DFT results

formula; symmetry; system; method; remark; highest zone-center phonon [cm-1]; measured
Mo₅Pt; Cmmm, No. 65; -; PBEsol; without LO-TO splitting; 242; -
LuInS₂; P6₃/mmc, No. 194; -; r2SCAN; without LO-TO splitting; 287; -
chalcopyrite CuAlS₂; -; [001] axis strained uniaxially by +1%; r2SCAN+D3(BJ); without LO-TO splitting; 451; unstrained CuAlS2 (I-42d): highest zone-centre phonon = 446 cm⁻¹ (single crystal, 300 K, Raman scattering)
Mg2Cd2ZnTe5; Imm2; -; r2SCAN; without LO-TO splitting; 288; -